We ran r²SCAN on Sc4N2O3 in C2/m and found that its formation energy per atom is -2.92 eV atom⁻¹. We ran rMS-RPBEl on ordered ScZr0.5Ti0.5Ag4 in I4/mmm and found that its near-Fermi-level density of states (DOS, window half-width ≈ 0.4 eV) is 0.382 states/eV per atom, its spin polarization P close to the Fermi level is 11.14 % and its largest on-site spin moment is 0.975 μ_B. When Ti6InSi in P-6m2 is calculated with MS2, the V/N is 16.6 A^3/atom. When Bi3AsS3Te3 in Pm (on the lattice of Bi3SbS3Te3) is calculated with rVV10 (remark: without LO-TO splitting), the highest phonon wavenumber at q = 0 (without LO–TO splitting) is 210 cm-1. When K2N3Br in P4/mbm is calculated with PET-OMat-S (machine-learned potential), the frequency of the lowest Γ-point optical mode (negative values denote imaginary frequencies) is 31.31 cm-1. When P (A17, Cmce) at ambient pressure is measured, the band gap is 0.3 eV. We ran DD-r2SCANH on P in R-3m (at 4 GPa) and found that its calculated Eg is 1.67 eV. We ran MACE-MPA-0 (machine-learned potential) on WNi2Ag in P4/mmm and found that its V/N is 14.0 A^3/atom. When Ti3Ag in Pm-3n (-2% biaxial strain in the (001) plane) is calculated with PBEsol, the near-Fermi-level density of states (DOS, window half-width ≈ 0.2 eV) is 1.176 states/eV per atom, the strain energy per atom is 11.29 meV/atom and the average in-plane normal stress (+ tensile, − compressive) is -5.763 GPa. We ran PET-OMAD-S (machine-learned potential) on Sn8CSi in I-4 and found that its V/N is 28.4 A^3/atom. We ran r2SCAN0 on AlSeCl7 in P1 (at 2 GPa) and found that its calculated min. direct gap is 5.055 eV. As measured, unstrained NiTi (martensite, P21/m) has a band gap of 0 eV (metallic, no gap). We ran r²SCAN on monoclinic NiTi (+3.6% shear strain between [100] and [010]) and found that its calculated Eg is 0.00 eV. When Si3C2 in Cm (+1.6% biaxial strain in the (001) plane, other dimensions held) is calculated with r2SCAN+D4, the near-Fermi-level density of states (DOS, window half-width ≈ 0.2 eV) is 0.143 states/eV per atom. We ran LAK on Nb2SiC in P63/mmc and found that its near-Fermi-level density of states (DOS, window half-width ≈ 0.2 eV) is 0.307 states/eV per atom. When HfIrCuAl in F-43m is calculated with LDA, the V/N is 14.7 A^3/atom. We ran WC on Mg3SSe2 in Immm (+2% biaxial strain in the (001) plane) and found that its calculated Eg is 1.93 eV. When CaCoAlSi2 in I-4m2 is calculated with r²SCAN, the V/N is 16.2 A^3/atom. When V5Ag in Cmmm is calculated with PBEsol (remark: without LO-TO splitting), the highest phonon wavenumber at q = 0 (without LO–TO splitting) is 297 cm-1. We ran r2SCAN+rVV10 on AgCuCdGeSe3S in P1 and found that its calculated Eg is 0.28 eV. We ran PBEsol on La3Ga2 in I4/mmm (-3% biaxial strain in the (001) plane) (remark: without LO-TO splitting) and found that its highest phonon wavenumber at q = 0 (without LO–TO splitting) is 141 cm-1. In the lab, HgSe (F-43m) shows a formation enthalpy of -0.24 eV/atom (298 K, thermochemical tables). When cinnabar-type HgSe in P3_221 is calculated with rVV10, the formation energy per atom is -0.14 eV atom⁻¹. When A15 V3Au is calculated with BLYP, the near-Fermi-level density of states (DOS, window half-width ≈ 0.2 eV) is 1.888 states/eV per atom. When ordered Na0.5Li1.5Te in P-4m2 is calculated with LDA, the shear modulus (VRH average) is 15.07 GPa, the VRH Young's modulus is 38.29 GPa, the C11 is 49.80 GPa, the C12 is 15.10 GPa and the C13 is 18.34 GPa. We ran PBEsol on PbSnSSe in R3m and found that its bulk elastic modulus is 57 GPa. When Cd2Zn4Se3Te3 in P3m1 is calculated with PBEsol, the C44 is 17.80 GPa, the Poisson's ratio (Voigt–Reuss–Hill average) is 0.326, the longitudinal acoustic velocity (polycrystalline average) is 3.725 km/s, the isotropic aggregate VS is 1.891 km/s and the elastic-constant Debye temperature TD is 210.4 K.